half-Heusler MgNiBi
functional: PBE
remark: without LO-TO splitting
highest zone-center phonon frequency: 215 cm⁻¹

NiSi2 [Fm-3m], at 16 GPa
functional: PBE
remark: without LO-TO splitting
highest zone-center phonon frequency: 371 cm⁻¹

Sr2SnTiO6 [I4/m, #87], -1.5% biaxial strain parallel to (100)
functional: PBEsol
remark: without LO-TO splitting
highest zone-center phonon frequency: 812 cm⁻¹

rutile vanadium dioxide [P42/mnm, #136]
functional: PBE
remark: without LO-TO splitting
highest zone-center phonon frequency: 661 cm⁻¹
measured: VO2 (low-temperature phase, P21/c): highest zone-centre phonon = 710 cm⁻¹ (infrared-active, E perpendicular to a_m, infrared spectroscopy)

Nb3Mo3C2N4 [P-3m1, #164]
functional: PBEsol
remark: without LO-TO splitting
highest zone-center phonon frequency: 658 cm⁻¹

MgAg2SiS4 [Pmn21, #31]
functional: PET-OMat-S (machine-learned potential)
remark: without LO-TO splitting
highest zone-center phonon frequency: 507 cm⁻¹

Sc2AlN3 [P-3m1, #164], uniaxial strain ε = +3% along [1-100]
functional: AM05
remark: without LO-TO splitting
highest zone-center phonon frequency: 690 cm⁻¹

zincblende cadmium sulfide
functional: MACE-MPA-0 (machine-learned potential)
remark: without LO-TO splitting
highest zone-center phonon frequency: 207 cm⁻¹
measured: CdS (F-43m): highest zone-centre phonon = 246 cm⁻¹ (film, 4.1 nm, 100 K, in situ resonant Raman)

ScInGa2O6 [P-3m1]
functional: PBEsol
remark: without LO-TO splitting
highest zone-center phonon frequency: 664 cm⁻¹

PdNiGeSi [Pmc21, #26]
functional: MACE-MPA-0 (machine-learned potential)
remark: without LO-TO splitting
highest zone-center phonon frequency: 331 cm⁻¹

In3V3N8 [Pm]
functional: PET-OMAD-S (machine-learned potential)
remark: without LO-TO splitting
highest zone-center phonon frequency: 941 cm⁻¹

TaMo2N3 [P-3m1, #164]
functional: PET-MAD-S 1.6 (machine-learned potential)
remark: without LO-TO splitting
highest zone-center phonon frequency: 529 cm⁻¹

Al2PSb [P-4m2, #115]
functional: PBE
remark: without LO-TO splitting
highest zone-center phonon frequency: 371 cm⁻¹

rocksalt tantalum carbide
functional: PBEsol
remark: without LO-TO splitting
highest zone-center phonon frequency: 561 cm⁻¹

beta-germanium nitride, P63 before optimization
functional: PBEsol
remark: without LO-TO splitting
highest zone-center phonon frequency: 890 cm⁻¹
measured: Ge3N4 (Fd-3m): highest zone-centre phonon = 854 cm⁻¹ (polycrystal, Raman)

Ga4PAsSb2 [Pm, #6]
functional: PBE
remark: without LO-TO splitting
highest zone-center phonon frequency: 323 cm⁻¹

ScInN2 [R-3m, #166], pressurized to 6 GPa
functional: PBE
remark: without LO-TO splitting
highest zone-center phonon frequency: 587 cm⁻¹

rock-salt TiN [Fm-3m], +1.5% biaxial strain in the (001) plane, other dimensions held
functional: PBE+D3(BJ)-ATM
remark: without LO-TO splitting
highest zone-center phonon frequency: 527 cm⁻¹

Ga2SiTe [P3m1], +2% biaxial strain in the (0001) plane
functional: PBE+D4
remark: without LO-TO splitting
highest zone-center phonon frequency: 352 cm⁻¹

NaLuS2 (sodium lutetium sulfide) [R-3m, #166], ε = +4.5% along [1-100], all other strain components zero
functional: PBEsol
remark: without LO-TO splitting
highest zone-center phonon frequency: 271 cm⁻¹

ZnGeSi2N4 [I-4, #82]
functional: MACE-MPA-0 (machine-learned potential)
remark: without LO-TO splitting
highest zone-center phonon frequency: 872 cm⁻¹

CaPbTi2O6 [I-42m]
functional: SevenNet-0 (machine-learned potential)
remark: without LO-TO splitting
highest zone-center phonon frequency: 769 cm⁻¹

α2-trititanium aluminide, -1.5% biaxial strain parallel to (0001)
functional: r²SCAN
remark: without LO-TO splitting
highest zone-center phonon frequency: 337 cm⁻¹

B8NAs4Sb3 [P3m1, #156]
functional: PET-OMat-S (machine-learned potential)
remark: without LO-TO splitting
highest zone-center phonon frequency: 874 cm⁻¹